With GFN1-xTB (tight binding), we obtain for Si2C3 (space group Imm2) a mean atomic volume of 10.5 Å3/atom.
Calculations on WAs (space group Cmcm) with GGA-PBEsol yield a mean atomic volume of 15.6 Å3/atom.
With r²SCAN, we obtain for CdIn2O4 (space group P-42m) a GH of 18.61 GPa, an aggregate Young's modulus Y (VRH) of 51.42 GPa, a C11 of 84.45 GPa, a C12 of 76.57 GPa and a C13 of 61.78 GPa.
With r²SCAN, we obtain for Li5BiO5 (space group C2/m) an electron effective mass of 0.58 m0.
With r²SCAN, we obtain for Fe7Pd (space group I4/mmm) a longitudinal wave velocity of the polycrystalline aggregate of 5.735 km s⁻¹, a polycrystalline shear wave velocity of 2.926 km s⁻¹ and a Debye temperature from elastic constants of 423.0 K.
With r²SCAN, we obtain for monoclinic BaBiO3 (space group C2/m) a mean atomic volume of 16.6 Å3/atom. As measured, it has a volume of 16.51 Å³/atom (diffraction).
Calculations on MoAg (space group Pm-3m) with PBEsol+DMFT yield a largest long-lived d-shell local moment in the paramagnetic state of 0.520 μB, a largest unscreened (instantaneous) d-shell local moment of 1.979 μB and a QP mass enhancement of 1.334.
Calculations on YRh3B2 (space group P6/mmm) with r²SCAN yield an a of 5.392 Å, a lattice constant c of 3.124 Å, a crystal density of 8.850 g/cm³ and an average nearest-neighbor distance of 2.356 Å.